tetragonal Heusler FeRh2Sn was studied in DFT-LDA (remark: not the ground state), where its magnetic moment per atom equals 0.00 Bohr magnetons per atom. Experimentally, it has a saturation moment per atom of 0.925 μB (tetragonally distorted Heusler, 4.2 K).
Within optB86b-vdW+U, Ca1 F6 Mn1 (R-3) (uniaxial ε_[0001] = -4.5%, ε_⊥ = 0) is found to have a magnetic moment per atom of 0.38 Bohr magnetons per atom.
Ni1 Pt1 (R-3m) was studied in r2SCAN+rVV10, where its magnetic moment per atom equals 0.56 Bohr magnetons per atom. Experimentally, Ni0.5Pt0.5 (alloy, Fm-3m) has a saturation moment per atom of 0.22 μB (average moment per atom).
Within GGA-PBEsol, C1 Mn3 Pd1 (Pm-3m) (remark: not the ground state) is found to have a magnetic moment per atom of 1.65 Bohr magnetons per atom.
Fe3 Ge1 (Pm-3n) was studied in r2SCAN+rVV10, where its magnetic moment per atom equals 2.00 Bohr magnetons per atom. When Fe3 Ge1 (Ni3Sn type, P63/mmc) is measured, the saturation moment per atom is 1.43 μB.
Within GGA-PBEsol, CrRu2 (Cmmm) (on the lattice of CrAu2) is found to have a magnetic moment per atom of 0.00 Bohr magnetons per atom.
Ba1 Ir1 O6 Pd1 (P312) (under biaxial strain of -0.8% in the (0001) plane) was studied in DFT-LDA, where its magnetic moment per atom equals 0.28 Bohr magnetons per atom.
Within SCAN, ilmenite-type sodium manganese trichloride is found to have a magnetic moment per atom of 1.00 Bohr magnetons per atom.
Within HSE, Co1 Li3 O4 (Cmmm) (cell parameters taken from Li3IrO4) is found to have a magnetic moment per atom of 0.25 Bohr magnetons per atom.
Within MS0, S6 Te2 V3 W1 (P3m1) is found to have a magnetic moment per atom of 0.25 Bohr magnetons per atom.
Al1 Cu1 Pt1 Ru1 (P42/mmc) was studied in optB88-vdW, where its magnetic moment per atom equals 0.09 Bohr magnetons per atom.
H6 Hf1 Mn1 (R-3m) was studied in HISS, where its magnetic moment per atom equals 0.12 Bohr magnetons per atom.
C2 Cu1 N2 Se2 (P-1) (cell parameters taken from CuC2N2S2) was studied in rVV10, where its magnetic moment per atom equals 0.14 Bohr magnetons per atom.
Within DFT-LDA, F6 Na1 Ru1 (R-3) (under biaxial strain of +1% in the (0001) plane) is found to have a magnetic moment per atom of 0.38 Bohr magnetons per atom.
Ca3 Cu1 Fe2 O6 (C2/m) was studied in DFT-LDA, where its magnetic moment per atom equals 0.49 Bohr magnetons per atom.
Within WC, C5 Mo2 Ti1 W2 (P3m1) is found to have a magnetic moment per atom of 0.05 Bohr magnetons per atom.